With optB86b-vdW, we obtain for RbSr(CO3)F [P-6m2] an average volume per atom of 16.6 A^3/atom. Measurements on RbSr(CO3)F (P-6m2) find a volume of 16.65 Å³/atom (293 K, diffraction).

With r2SCAN+rVV10, we obtain for Ga4P3N [Amm2] an incompressibility of 101 GPa.

Calculations on Y2Cu2Sn [P4/mbm] with DFT-r2SCAN yield a calculated band gap of 0.00 eV.

Calculations on ErCr4Al8 [I4/mmm] with DFT-r2SCAN (remark: 4f moments left out) yield a maximum atomic magnetic moment μ_max of 2.87 μ_B, a volume magnetization μ_0M of 0.00 T, an abs(P(E_F)) of 0.00 % and a magnetic energy difference ΔE = E_other − E_FM (lowest-energy other order) of -405 meV per magnetic atom.